First-principles data

TaGaC2 (R3m, rhombohedral), (11-20) slab, 5.2 Å thin film by PBE0@PBE → conduction band minimum below the vacuum level 3.21 eV
GaAl5Se3S3, free-standing 2D crystal by PET-OMAD-S (machine-learned potential) → ΔEf -0.68 eV atom⁻¹
Zn2Hg2S3Se (P3m1, trigonal) by DFT-PBEsol → length of lattice vector a 3.992 Å, unit-cell edge length c 13.35 Å
Sn3TaSe8 (P2/m, monoclinic), free-standing 2D crystal, 1-layer by DFT-PBEsol (remark: doubtful: it includes the strain energy of another functional's geometry) → ΔEf -0.36 eV atom⁻¹
rock-salt LiCl (Fm-3m), Pb substituting for Li, 1 in 16 by DFT-PBEsol → calculated largest gap near EF 4.146 eV, calculated electronic gap between occupied and empty levels 0.000 eV; vs measured: undoped LiCl (Fm-3m): band gap 9.4 eV
ordered Ga0.75Al0.25P (Amm2, orthorhombic), point defect In_Ga (site 2 of 2), site fraction 1/12 by DFT-PBE → ΔE_sub 0.54 eV
MoSeS (P-3m1, trigonal), point defect Bi_Mo (next to 6 Se), 25% Bi substitution by DFT-r2SCAN → calculated electronic gap between occupied and empty levels 0.000 eV
rock-salt YAs (Fm-3m, cubic), (001) slab, 11.7 Å thin film by DFT-r2SCAN (remark: doubtful) → WF 3.93 eV
ordered CdS0.5Se0.5 (R-3m, rhombohedral), (11-20) slab, 4.0 Å thin film by DFT-PBE → surface energy γ 0.31 J m⁻²
CuPt-ordered GaAlAs2 (R3m) by HSE06@PBE → calculated Eg^dir 1.324 eV
β-InSe (P63/mmc), sheet, 2 layers by r2SCAN+D3(BJ)-ATM (remark: doubtful) → harmonic mean of the directional hole effective masses 3.444 m_0
MoS2, point defect Fe_Mo in a sheet, site fraction 1/12 by PET-OMat-S (machine-learned potential) → ΔE_sub 2.50 eV
Ir2ZnB2 (I4/mmm), (101) surface, 11.5 Å film by DFT-PBEsol → calculated band gap 0.00 eV
Pb5S4Se (R-3m), (11-20) surface, 8.4 Å film by DFT-PBE → conduction band minimum below the vacuum level 3.33 eV
Mg4GeSiO8 (P3m1), neutral Si-on-Mg antisite (site 1 of 2), 28-atom cell, from the pure elements by SevenNet-0 (machine-learned potential) → defect formation enthalpy ΔHf 5.08 eV
β-Ag2Te (P21/c), (010) surface, 8.8 Å film by DFT-PBEsol → surface energy γ 0.33 J m⁻²